Relaxed structures from a DFT study of Ag on Ge's site in GeO2 (P3121)

They can include metastable forms and reference structures, such as a clean host or a free molecule. Learned potentials proposed many of the starting structures, and made any amorphous part.

A periodic cell (AgGe53O108, atomic moments summing to 0.9 μB), relaxed in r2SCAN with forces of up to 0.11 eV/Å left:
162
Lattice="7.4813 -4.3193 -11.3487 0 8.6387 -11.3487 7.4813 4.3193 11.3487" pbc="T T T"
O 8.061 2.572 -17.533
Ge 6.383 2.386 -17.021
O 5.768 3.958 -16.523
O 6.175 1.319 -15.63
O 3.687 5.653 -15.627
O 8.668 5.66 -15.648
Ge 9.691 4.316 -15.168
Ge 7.223 -0.003 -15.132
Ge 4.734 4.328 -15.135
O 8.658 2.98 -14.676
O 6.147 7.33 -14.65
O 11.169 7.299 -14.634
O 8.24 0.38 -13.74
O 5.705 4.724 -13.716
O 10.68 4.674 -13.748
Ge 8.853 1.958 -13.244
Ge 11.331 6.227 -13.244
Ge 6.296 6.306 -13.215
O 5.554 1.726 -12.758
O 3.018 5.963 -12.705
O 7.966 6.042 -12.729
O 8.028 2.705 -11.872
O 5.448 7.045 -11.85
O 10.512 6.925 -11.846
Ge 8.885 -1.713 -11.42
Ge 6.361 2.45 -11.363
Ge 8.838 6.705 -11.351
Ge 3.782 6.766 -11.318
O 8.146 -0.161 -10.984
O 3.005 8.341 -10.993
O 5.711 4.016 -10.89
O 8.233 8.28 -10.857
O 10.747 3.929 -10.84
O 13.26 8.211 -10.812
O 11.156 1.263 -9.945
O 6.162 1.43 -9.932
O 8.678 5.644 -9.95
O 13.627 5.552 -9.916
O 3.728 5.739 -9.891
O 8.74 -2.477 -9.845
Ge 7.204 0.074 -9.496
Ge 9.724 4.319 -9.458
Ge 4.733 4.365 -9.462
Ag 1.639 8.631 -9.458
Ge 7.218 8.632 -9.458
Ge 12.208 8.634 -9.456
O 1.258 6.782 -9.068
O 6.145 -1.245 -8.999
O 3.672 3.043 -8.969
O 8.68 2.991 -8.973
O 6.183 7.297 -8.97
O 11.164 7.317 -8.951
O 8.23 0.372 -8.089
O 5.764 4.674 -8.059
O 10.729 4.686 -8.051
O 8.231 8.985 -8.058
O 13.253 9.057 -8.095
O 2.995 8.927 -7.916
Ge 6.328 -2.304 -7.595
Ge 8.862 1.931 -7.572
Ge 3.869 1.958 -7.587
Ge 6.377 6.246 -7.563
Ge 11.356 6.251 -7.556
Ge 1.4 6.018 -7.491
O 7.983 -2.596 -7.08
O 5.538 1.719 -7.084
O 10.53 1.686 -7.072
O 8.048 6.009 -7.068
O 13.035 6.034 -7.08
O 5.441 10.221 -7.062
O 3.071 5.844 -6.978
O 5.504 -1.639 -6.186
O 10.493 -1.648 -6.211
O 3.03 2.614 -6.179
O 8.041 2.625 -6.171
O 13.033 2.583 -6.157
O 5.542 6.945 -6.171
O 10.538 6.948 -6.155
Ge 3.845 -1.915 -5.67
Ge 8.834 -1.906 -5.692
Ge 1.367 2.352 -5.671
Ge 6.364 2.409 -5.686
Ge 11.356 2.369 -5.668
Ge 3.883 6.677 -5.65
Ge 8.865 6.705 -5.666
O 3.191 -0.363 -5.168
O 8.196 -0.345 -5.195
O 0.756 3.932 -5.177
O 10.739 3.945 -5.185
O 5.743 3.986 -5.203
O 3.233 8.256 -5.214
O 8.215 8.266 -5.179
O 11.173 1.318 -4.26
O 6.171 1.364 -4.273
O 8.687 5.646 -4.266
O 6.147 9.941 -4.263
O 1.176 1.335 -4.235
O 3.719 5.682 -4.201
Ge 7.196 0.018 -3.785
Ge 12.217 -0.016 -3.778
Ge 4.746 4.317 -3.782
Ge 9.731 4.316 -3.783
Ge 7.197 8.615 -3.779
Ge 2.208 -0.003 -3.744
O 3.716 2.956 -3.361
O 8.686 2.986 -3.299
O 13.658 2.993 -3.284
O 6.171 7.271 -3.29
O 11.172 7.314 -3.303
O 8.664 11.614 -3.261
O 3.237 0.378 -2.354
O 8.218 0.365 -2.388
O 13.253 0.353 -2.391
O 5.748 4.647 -2.365
O 10.743 4.684 -2.383
O 8.202 8.978 -2.372
Ge 8.868 1.925 -1.9
Ge 13.869 1.926 -1.894
Ge 3.886 1.956 -1.916
Ge 6.367 6.224 -1.879
Ge 11.358 6.26 -1.897
Ge 8.838 10.538 -1.871
O 0.583 1.737 -1.38
O 5.546 1.687 -1.399
O 10.541 1.681 -1.413
O 3.033 6.014 -1.387
O 8.044 6.005 -1.395
O 5.51 10.273 -1.379
O 3.075 2.783 -0.582
O 8.052 2.619 -0.496
O 13.038 2.595 -0.485
O 5.541 6.911 -0.48
O 10.533 6.941 -0.492
O 7.989 11.224 -0.48
Ge 6.38 2.382 -0.005
Ge 11.359 2.377 -0.011
Ge 3.871 6.669 0.023
Ge 8.865 6.696 0.007
Ge 6.333 10.934 0.032
O 10.729 3.94 0.485
O 5.765 3.953 0.493
O 8.232 8.254 0.524
O 6.185 1.33 1.401
O 11.166 1.312 1.383
O 8.684 5.636 1.408
Ge 4.733 4.259 1.895
Ge 9.725 4.307 1.893
Ge 7.204 8.551 1.929
O 3.726 2.887 2.323
O 8.678 2.983 2.384
O 6.16 7.196 2.366
O 5.711 4.608 3.324
O 10.748 4.697 3.275
O 8.145 8.785 3.418
Ge 3.775 1.863 3.753
Ge 8.834 1.921 3.786
Ge 6.358 6.175 3.797
O 10.508 1.703 4.283
O 8.024 5.922 4.308
O 7.962 2.586 5.163
Ge 6.291 2.323 5.648
O 5.701 3.906 6.149

A periodic cell (AgGe53O108, charge +4, atomic moments summing to 2.5 μB), relaxed in r2SCAN with forces of up to 0.17 eV/Å left:
162
Lattice="7.4813 -4.3193 -11.3487 0 8.6387 -11.3487 7.4813 4.3193 11.3487" pbc="T T T"
O 8.259 4.879 -21.062
O 7.97 2.468 -17.473
Ge 6.271 2.409 -16.948
O 5.75 3.997 -16.472
O 8.599 5.585 -15.664
O 3.689 5.739 -15.628
O 6.29 1.354 -15.494
Ge 9.697 4.298 -15.202
Ge 7.255 -0.029 -15.119
Ge 4.686 4.393 -15.1
O 8.757 2.846 -14.718
O 6.17 7.368 -14.676
O 11.167 7.211 -14.642
O 10.663 4.608 -13.761
O 5.685 4.765 -13.694
O 8.377 0.254 -13.614
Ge 6.363 6.331 -13.265
Ge 8.934 2.045 -13.179
Ge 11.33 6.164 -13.224
O 5.557 1.746 -12.774
O 3.004 5.999 -12.777
O 8.01 6.044 -12.743
Ge 8.792 -1.065 -12.255
O 8.006 2.685 -11.859
O 5.504 7.075 -11.884
O 10.525 6.898 -11.841
Ge 6.315 2.47 -11.361
Ge 3.869 6.679 -11.417
Ge 13.78 6.623 -11.292
Ge 8.852 6.719 -11.342
O 2.965 8.319 -11.223
O 10.705 3.944 -10.875
O 5.702 4.041 -10.869
O 13.158 8.212 -10.857
O 8.251 8.305 -10.863
O 8.454 -0.268 -10.771
O 6.184 1.349 -10.002
O 11.196 1.325 -9.885
O 8.65 5.65 -9.949
O 3.676 5.791 -9.923
O 13.722 5.652 -9.804
Ge 7.247 0.058 -9.475
Ge 9.701 4.33 -9.459
Ge 4.697 4.406 -9.459
Ge 12.165 8.63 -9.452
Ge 7.254 8.65 -9.451
O 0.723 8.091 -9.2
O 6.275 -1.354 -9.092
O 8.692 2.965 -8.991
O 3.673 3.051 -9.004
O 6.201 7.319 -9.003
O 11.163 7.278 -8.952
O 3.434 9.108 -8.501
O 8.243 0.377 -8.065
O 10.722 4.66 -8.059
O 13.17 9.04 -8.053
O 5.697 4.727 -8.049
O 8.229 9.027 -8.035
Ge 6.336 -2.34 -7.618
Ge 8.895 1.942 -7.566
Ge 3.927 1.972 -7.631
Ge 6.389 6.277 -7.591
Ge 11.325 6.228 -7.543
O 8.013 -2.594 -7.127
O 10.559 1.668 -7.056
O 5.585 1.752 -7.104
O 8.039 6.012 -7.069
O 12.969 5.933 -6.949
O 2.999 5.704 -6.804
Ge 1.306 5.343 -6.648
O 5.54 -1.591 -6.229
O 8.084 2.637 -6.159
O 3.061 2.678 -6.234
O 5.507 7.019 -6.242
O 10.527 6.955 -6.15
O 10.498 -1.777 -6.15
O 13.043 2.593 -6.116
Ge 3.882 -1.877 -5.707
Ge 8.787 -1.949 -5.689
Ge 1.461 2.255 -5.699
Ge 6.405 2.434 -5.695
Ge 8.856 6.714 -5.667
Ge 11.349 2.373 -5.642
Ge 3.918 6.675 -5.619
O 3.173 8.244 -5.299
O 8.249 -0.356 -5.19
O 3.191 -0.325 -5.192
O 0.886 4.006 -5.233
O 5.756 4.008 -5.219
O 10.764 3.958 -5.168
O 8.204 8.278 -5.193
O 6.187 1.395 -4.272
O 8.669 5.657 -4.264
O 11.174 1.309 -4.237
O 1.3 1.427 -4.164
O 6.183 9.954 -4.217
O 3.793 5.741 -4.123
Ge 12.166 -0.073 -3.792
Ge 7.235 0.051 -3.8
Ge 9.728 4.34 -3.785
Ge 4.846 4.378 -3.765
Ge 7.215 8.596 -3.772
Ge 2.231 -0.042 -3.748
O 13.751 2.931 -3.371
O 8.695 2.997 -3.311
O 3.714 3.07 -3.315
O 6.19 7.25 -3.283
O 11.169 7.338 -3.31
O 8.61 11.675 -3.213
O 3.327 0.347 -2.386
O 13.221 0.289 -2.403
O 8.231 0.386 -2.383
O 10.75 4.704 -2.388
O 8.225 8.961 -2.369
O 5.818 4.635 -2.325
Ge 4.023 1.924 -2.038
Ge 8.919 1.938 -1.924
Ge 13.753 1.871 -1.928
Ge 6.424 6.231 -1.859
Ge 11.347 6.282 -1.9
Ge 8.782 10.537 -1.857
O 10.582 1.693 -1.416
O 0.508 1.809 -1.435
O 8.089 6.014 -1.363
O 5.573 1.63 -1.323
O 3.029 5.881 -1.254
O 5.494 10.182 -1.32
O 2.997 2.612 -0.653
O 13.012 2.674 -0.559
O 8.119 2.66 -0.506
O 5.571 6.917 -0.467
O 10.564 6.987 -0.481
O 7.975 11.197 -0.442
Ge 6.48 2.401 0.004
Ge 11.349 2.409 0.004
Ge 8.903 6.722 0.035
Ge 3.917 6.71 0.063
O 5.688 3.915 0.448
O 10.736 3.978 0.496
O 8.231 8.275 0.535
Ag 3.317 1.4 1.126
O 6.186 1.342 1.389
O 11.165 1.35 1.4
O 8.698 5.677 1.443
Ge 4.797 4.347 1.893
Ge 9.731 4.329 1.904
Ge 7.206 8.558 1.935
O 3.717 2.951 2.396
O 8.66 3.022 2.402
O 6.158 7.218 2.403
O 5.744 4.601 3.339
O 10.758 4.717 3.295
O 8.278 8.729 3.348
Ge 8.87 1.952 3.795
Ge 6.342 6.195 3.832
Ge 3.925 1.841 3.895
O 5.599 1.667 4.32
O 10.553 1.733 4.25
O 8.009 5.9 4.345
O 8.079 2.632 5.229
Ge 6.421 2.367 5.738
O 5.712 3.92 6.159

A periodic cell (AgGe53O108, charge -3), relaxed in r2SCAN:
162
Lattice="7.4813 -4.3193 -11.3487 0 8.6387 -11.3487 7.4813 4.3193 11.3487" pbc="T T T"
O 8.024 2.606 -17.582
Ge 6.375 2.445 -17.044
O 5.711 3.997 -16.55
O 6.183 1.417 -15.61
O 3.69 5.661 -15.593
O 8.756 5.717 -15.528
Ge 7.214 0.061 -15.181
Ge 4.776 4.363 -15.097
Ge 9.833 4.41 -14.994
O 8.76 3.086 -14.573
O 6.246 7.315 -14.62
O 11.328 7.297 -14.552
O 8.328 0.425 -13.873
O 5.867 4.693 -13.758
O 10.858 4.742 -13.586
Ge 8.861 1.969 -13.207
Ge 6.487 6.253 -13.217
Ge 11.614 6.271 -13.124
O 8.192 6.042 -12.787
O 3.262 6.183 -12.788
O 5.573 1.601 -12.662
O 8.006 2.764 -11.889
O 5.741 6.902 -11.782
O 10.701 6.946 -11.762
Ge 8.889 -1.509 -11.509
Ge 9.01 6.687 -11.365
Ge 3.998 6.989 -11.334
O 8.166 0.103 -11.243
Ge 6.434 2.265 -11.24
O 3.535 8.58 -10.975
O 5.722 3.842 -10.879
O 8.423 8.269 -10.854
O 10.79 3.757 -10.74
O 13.359 8.235 -10.746
O 3.736 5.742 -10.058
O 13.491 5.398 -10.016
O 8.77 5.613 -9.981
O 8.362 -1.946 -9.883
O 11.087 1.032 -9.914
O 6.299 1.211 -9.852
Ge 7.399 -0.254 -9.589
Ge 4.7 4.38 -9.552
Ag 1.842 8.874 -9.552
Ge 7.352 8.598 -9.49
Ge 9.734 4.253 -9.428
Ge 12.291 8.63 -9.408
O 0.54 7.053 -9.168
O 6.33 7.249 -9.057
O 3.654 3.047 -9.019
O 8.634 2.978 -8.941
O 11.188 7.336 -8.93
O 6.056 -1.201 -8.827
O 8.357 0.252 -8.15
O 5.727 4.685 -8.135
O 10.707 4.683 -8.017
O 8.308 8.985 -8.045
O 13.204 9.048 -7.964
Ge 1.158 6.224 -7.782
Ge 8.816 1.837 -7.601
Ge 3.86 1.995 -7.622
Ge 6.351 6.24 -7.609
O 3.489 8.541 -7.569
Ge 6.386 -2.331 -7.526
Ge 11.331 6.257 -7.545
O 2.846 6.034 -7.26
O 5.498 1.711 -7.066
O 10.502 1.7 -7.079
O 8.042 -2.658 -7.007
O 8.01 5.984 -7.046
O 12.989 6.004 -7.038
O 5.676 10.297 -6.978
O 5.491 6.994 -6.292
O 10.594 -1.744 -6.185
O 8.02 2.534 -6.182
O 12.986 2.568 -6.163
O 2.984 2.663 -6.238
O 10.495 6.956 -6.152
O 5.592 -1.696 -6.068
Ge 3.712 7.111 -6.127
Ge 1.316 2.404 -5.757
Ge 8.934 -1.956 -5.65
Ge 6.336 2.406 -5.681
Ge 11.31 2.362 -5.665
Ge 8.818 6.726 -5.67
Ge 3.907 -1.908 -5.637
O 0.633 3.947 -5.278
O 5.759 4.005 -5.268
O 8.295 -0.366 -5.195
O 3.262 -0.333 -5.199
O 10.727 3.948 -5.168
O 8.195 8.291 -5.169
O 3.39 8.469 -5.022
O 3.634 5.867 -4.655
O 6.188 1.318 -4.293
O 11.165 1.294 -4.261
O 1.169 1.369 -4.331
O 8.678 5.681 -4.251
O 6.33 10.113 -4.148
Ge 4.603 4.57 -4.036
Ge 7.26 0.005 -3.811
Ge 2.266 0.099 -3.801
Ge 9.73 4.358 -3.769
Ge 12.282 0.025 -3.75
Ge 7.322 8.737 -3.691
O 3.671 3.174 -3.425
O 8.703 3.014 -3.288
O 13.637 3.085 -3.272
O 11.243 7.337 -3.233
O 6.195 7.505 -3.159
O 5.627 4.825 -2.587
O 3.315 0.57 -2.479
O 8.264 0.394 -2.402
O 13.287 0.45 -2.363
O 10.75 4.714 -2.379
O 8.472 9.056 -2.394
Ge 3.913 2.15 -1.996
Ge 8.904 1.948 -1.893
Ge 13.919 2.016 -1.894
Ge 6.324 6.274 -1.908
Ge 9.052 10.646 -1.865
Ge 11.42 6.258 -1.845
O 0.65 1.845 -1.454
O 5.584 1.856 -1.498
O 10.583 1.718 -1.407
O 3.045 5.973 -1.371
O 8.005 5.978 -1.442
O 5.799 10.447 -1.277
O 3.114 2.872 -0.588
O 8.076 2.633 -0.495
O 13.09 2.635 -0.458
O 10.505 6.925 -0.49
O 5.539 6.764 -0.405
O 8.23 11.257 -0.438
Ge 6.396 2.356 -0.018
Ge 11.416 2.372 0.012
Ge 8.828 6.662 -0.033
Ge 3.874 6.489 0.099
Ge 6.638 10.991 0.261
O 10.754 3.93 0.488
O 8.149 8.187 0.501
O 5.755 3.872 0.595
O 8.646 5.577 1.35
O 6.303 1.27 1.361
O 11.226 1.283 1.38
Ge 9.731 4.301 1.877
Ge 7.121 8.485 1.923
Ge 4.668 4.037 1.987
O 3.802 2.578 2.445
O 8.721 2.95 2.379
O 6.083 7.119 2.358
O 10.699 4.735 3.278
O 8.11 8.829 3.339
O 5.633 4.533 3.39
Ge 8.915 1.922 3.802
Ge 6.28 6.117 3.795
Ge 3.951 1.572 3.933
O 10.592 1.716 4.291
O 7.969 5.915 4.253
O 8.13 2.655 5.204
Ge 6.457 2.436 5.725
O 5.824 4.013 6.197
O 8.747 3.085 8.105

A periodic cell (AgGe23O48, charge -3), relaxed in r2SCAN with forces of up to 0.19 eV/Å left:
72
Lattice="-4.9875 -8.6387 0 -9.9751 0 0 0 0 -11.3487" pbc="T T T"
Ge -3.807 -6.039 -11.215
O -4.385 -4.344 -11.03
Ge -10.791 -2.204 -10.948
O -9.328 -4.881 -10.762
O -1.476 -0.567 -10.778
O -6.311 -2.499 -10.132
O -8.511 -7.366 -10.007
O -4.421 -6.899 -9.864
O -11.486 -3.499 -9.914
Ge -5.388 -3.928 -9.635
Ge -7.427 -8.621 -9.446
Ag -13.064 -8.598 -9.32
Ge -10.393 -4.774 -9.344
O -9.521 -1.816 -9.17
O -6.471 -5.204 -9.022
O -3.492 -1.277 -8.917
O -11.292 -6.204 -8.84
O -4.377 -3.767 -8.184
O -6.52 -8.025 -8.073
O -9.401 -4.347 -7.935
Ge -5.944 -6.382 -7.795
Ge -8.895 -2.642 -7.773
O -6.404 -0.191 -7.646
Ge -3.598 -2.337 -7.528
O -7.161 -2.693 -7.35
Ge -11.011 -7.154 -7.344
O -4.317 -6.665 -7.167
O -9.276 -7.063 -7.008
O -2.039 -2.836 -6.889
O -6.812 -5.861 -6.296
O -9.457 -2.009 -6.197
Ge -6.327 -1.637 -6.17
O -4.534 -1.603 -6.241
O -11.82 -6.226 -6.032
Ge -8.433 -6.225 -5.713
Ge -13.543 -6.187 -5.647
Ge -11.061 -2.209 -5.532
O -7.106 -0.338 -5.266
O -4.065 -4.555 -5.217
O -1.572 -0.554 -5.153
O -9.293 -4.839 -5.057
O -6.293 -2.798 -4.67
O -13.984 -7.268 -4.301
O -8.507 -7.305 -4.311
O -11.255 -3.235 -4.11
Ge -5.209 -3.978 -3.972
Ge -7.502 -8.628 -3.776
Ge -7.982 0 -3.802
Ge -10.253 -4.618 -3.566
O -6.231 -5.343 -3.428
O -9.01 -1.326 -3.232
O -3.49 -1.31 -3.201
O -11.288 -5.836 -2.901
O -11.802 -8.361 -2.548
O -4.209 -3.76 -2.51
O -6.501 -8.065 -2.448
O -9.055 -4.07 -2.366
Ge -6.009 -6.42 -2.048
Ge -8.556 -2.447 -1.924
Ge -3.347 -2.389 -1.789
O -6.817 -2.453 -1.593
O -4.376 -6.633 -1.463
Ge -11.26 -7.088 -1.433
O -9.464 -7.069 -1.355
O -1.732 -2.673 -1.167
O -6.966 -5.842 -0.669
O -4.285 -1.581 -0.533
O -9.221 -1.952 -0.381
O -12.054 -5.96 -0.288
Ge -6.032 -1.526 -0.27
Ge -8.55 -6.316 -0.067
O -11.478 -8.49 -0.042

A periodic cell (AgGe53O108, charge -3), relaxed in r2SCAN with forces of up to 0.19 eV/Å left:
162
Lattice="7.4813 -4.3193 -11.3487 0 8.6387 -11.3487 7.4813 4.3193 11.3487" pbc="T T T"
O 5.798 4.751 -19.362
O 8.014 2.567 -17.587
Ge 6.368 2.399 -17.031
O 5.723 3.962 -16.555
O 6.164 1.374 -15.602
O 3.762 5.706 -15.645
O 8.792 5.67 -15.536
Ge 7.179 0.02 -15.122
Ge 4.771 4.363 -15.124
Ge 9.814 4.339 -14.984
O 6.318 7.199 -14.714
O 8.689 3.073 -14.502
O 11.322 7.245 -14.527
O 5.84 4.653 -13.754
O 8.172 0.415 -13.728
O 10.884 4.673 -13.615
Ge 6.502 6.213 -13.256
Ge 8.806 1.946 -13.153
Ge 11.616 6.214 -13.105
O 8.181 5.975 -12.764
O 3.206 6.122 -12.825
O 5.497 1.724 -12.713
O 5.727 6.951 -11.877
O 7.966 2.703 -11.788
O 10.678 6.887 -11.754
Ge 3.979 7.085 -11.509
Ge 8.985 6.672 -11.354
Ge 6.29 2.455 -11.307
Ge 8.743 -1.825 -11.21
O 8.122 -0.135 -10.973
O 5.617 4.034 -10.932
O 8.371 8.245 -10.848
O 13.343 8.178 -10.764
O 10.733 3.772 -10.738
O 3.729 5.993 -10.081
O 13.444 5.367 -9.994
O 8.725 5.619 -9.957
O 11.08 1.075 -9.864
O 6.093 1.42 -9.897
O 8.197 -2.591 -9.784
Ge 4.602 4.558 -9.576
Ge 7.15 0.038 -9.51
Ge 9.702 4.266 -9.408
Ag 2.085 8.609 -9.405
Ge 7.356 8.606 -9.443
Ge 12.318 8.628 -9.418
O 0.583 6.843 -9.232
O 3.557 3.218 -9.042
O 6.284 7.307 -8.971
O 6.015 -1.161 -8.879
O 8.61 2.992 -8.894
O 11.199 7.359 -8.902
O 5.643 4.739 -8.154
O 8.145 0.361 -8.065
O 10.674 4.693 -7.999
O 8.373 8.968 -8.041
Ge 1.151 6.137 -7.755
Ge 3.82 2.121 -7.675
O 3.557 8.554 -7.687
Ge 6.512 -2.32 -7.631
Ge 6.285 6.261 -7.556
Ge 8.776 1.899 -7.517
Ge 11.319 6.261 -7.535
O 2.84 5.922 -7.194
O 5.471 1.826 -7.144
O 8.128 -2.628 -7.015
O 10.451 1.659 -7.025
O 7.952 5.973 -7.035
O 12.972 5.98 -7.027
O 5.678 -1.681 -6.173
O 12.976 2.541 -6.155
O 2.968 2.686 -6.231
O 10.697 -1.828 -6.115
O 7.958 2.606 -6.12
O 5.414 6.809 -6.141
O 10.464 6.936 -6.143
Ge 3.671 6.678 -5.821
Ge 4.003 -1.906 -5.722
Ge 1.309 2.387 -5.727
Ge 6.267 2.366 -5.663
Ge 8.79 6.69 -5.663
Ge 9.018 -1.979 -5.639
Ge 11.316 2.306 -5.632
O 3.246 -0.369 -5.315
O 8.416 -0.377 -5.169
O 0.669 3.929 -5.183
O 8.138 8.24 -5.16
O 5.602 3.874 -5.085
O 10.719 3.891 -5.144
O 3.267 8.206 -5.045
O 6.148 1.171 -4.373
O 3.512 5.543 -4.411
O 1.168 1.297 -4.346
O 8.649 5.628 -4.259
O 11.172 1.227 -4.244
O 6.271 10.045 -4.169
Ge 7.286 -0.057 -3.851
Ge 2.253 -0.01 -3.894
Ge 9.697 4.307 -3.77
Ge 12.293 -0.045 -3.735
Ge 4.494 4.243 -3.733
Ge 7.254 8.672 -3.684
O 8.675 2.967 -3.278
O 13.619 3.011 -3.278
O 11.17 7.377 -3.281
O 8.701 11.626 -3.336
O 6.134 7.421 -3.17
O 3.593 2.889 -3.087
O 3.34 0.292 -2.564
O 8.199 0.359 -2.388
O 5.602 4.716 -2.421
O 10.714 4.722 -2.392
O 8.405 8.999 -2.387
O 13.269 0.393 -2.336
Ge 8.854 1.907 -1.876
Ge 13.908 1.961 -1.877
Ge 6.269 6.228 -1.882
Ge 11.325 6.297 -1.894
Ge 8.992 10.606 -1.915
Ge 3.757 1.73 -1.627
O 5.524 1.72 -1.387
O 10.532 1.673 -1.399
O 0.619 1.823 -1.414
O 7.964 5.991 -1.437
O 2.982 5.946 -1.314
O 5.795 10.376 -1.25
O 8.034 2.617 -0.489
O 13.038 2.641 -0.491
O 10.447 6.948 -0.512
O 8.209 11.259 -0.486
O 2.952 2.714 -0.389
O 5.493 6.792 -0.401
O 3.559 0.111 0.009
Ge 6.364 2.335 0.021
Ge 11.38 2.35 -0.002
Ge 8.776 6.68 -0.029
Ge 3.839 6.503 0.127
Ge 6.655 10.944 0.291
O 10.718 3.911 0.47
O 8.126 8.203 0.54
O 5.722 3.868 0.595
O 8.607 5.573 1.336
O 6.32 1.297 1.442
O 11.231 1.264 1.371
Ge 9.716 4.32 1.864
Ge 4.652 4.056 1.996
Ge 7.088 8.474 1.962
O 8.735 2.973 2.419
O 6.06 7.092 2.364
O 3.747 2.645 2.477
O 10.728 4.844 3.197
O 5.635 4.52 3.4
O 8.055 8.752 3.416
Ge 8.955 1.913 3.815
Ge 6.282 6.099 3.803
Ge 3.989 1.549 3.893
O 10.648 1.694 4.24
O 5.727 1.657 4.327
O 7.971 5.916 4.266
O 8.163 2.6 5.234
Ge 6.474 2.392 5.72
O 5.852 3.968 6.22

A periodic cell (AgGe23O48, charge -3), relaxed in r2SCAN with forces of up to 0.21 eV/Å left:
72
Lattice="-4.9875 -8.6387 0 -9.9751 0 0 0 0 -11.3487" pbc="T T T"
Ge -8.663 -6.146 -11.284
Ge -11.121 -2.054 -11.306
Ge -3.911 -6.064 -11.158
O -4.449 -4.352 -11.034
O -1.698 -0.418 -10.907
O -9.17 -4.585 -10.694
O -11.469 -3.191 -10.019
O -6.228 -2.391 -10.008
O -8.656 -7.232 -9.895
O -4.552 -6.822 -9.729
Ge -5.355 -3.871 -9.596
Ge -7.578 -8.54 -9.477
Ge -10.124 -4.152 -9.226
Ag -8.501 -0.166 -9.221
O -6.476 -5.092 -8.968
O -9.248 -2.387 -8.974
O -11.192 -5.568 -8.873
O -3.577 -1.227 -8.905
O -6.489 -8.062 -8.195
O -4.239 -3.788 -8.205
O -11.616 -8.41 -8.045
Ge -5.855 -6.42 -7.936
O -9.154 -4.495 -7.652
Ge -11.031 -6.857 -7.64
Ge -3.475 -2.347 -7.566
Ge -8.539 -2.857 -7.428
O -4.306 -6.765 -7.16
O -6.806 -2.714 -7.16
O -9.352 -7.137 -7.071
O -1.849 -2.747 -7.015
O -6.79 -5.965 -6.398
O -4.344 -1.701 -6.166
O -11.761 -6.103 -6.125
O -9.269 -2.009 -6.044
Ge -8.443 -6.268 -5.859
Ge -6.045 -1.932 -5.774
Ge -13.45 -6.25 -5.711
Ge -10.945 -2.235 -5.553
O -6.8 -0.444 -5.267
O -4.099 -4.68 -5.176
O -1.503 -0.613 -5.127
O -9.134 -4.883 -4.983
O -13.8 -7.369 -4.37
O -8.523 -7.379 -4.447
O -6.234 -3.011 -4.373
O -11.241 -3.325 -4.208
Ge -7.787 -0.068 -3.857
Ge -2.618 -0.087 -3.87
Ge -5.203 -4.338 -3.846
Ge -10.229 -4.676 -3.591
O -6.24 -5.675 -3.366
O -3.693 -1.405 -3.404
O -8.862 -1.367 -3.303
O -11.305 -5.871 -2.936
O -11.676 -8.415 -2.542
O -6.728 -8.283 -2.397
O -4.278 -3.934 -2.405
O -9.159 -4.035 -2.308
Ge -6.157 -6.689 -1.91
Ge -8.616 -2.418 -1.89
Ge -3.597 -2.384 -1.932
Ge -11.322 -7.07 -1.414
O -1.933 -2.632 -1.437
O -6.928 -2.491 -1.393
O -4.528 -6.875 -1.301
O -9.551 -6.919 -1.227
O -7.038 -5.923 -0.594
O -4.39 -1.52 -0.631
O -9.463 -1.751 -0.491
O -12.207 -5.93 -0.355
Ge -6.109 -1.454 -0.178
O -11.582 -8.426 -0.026
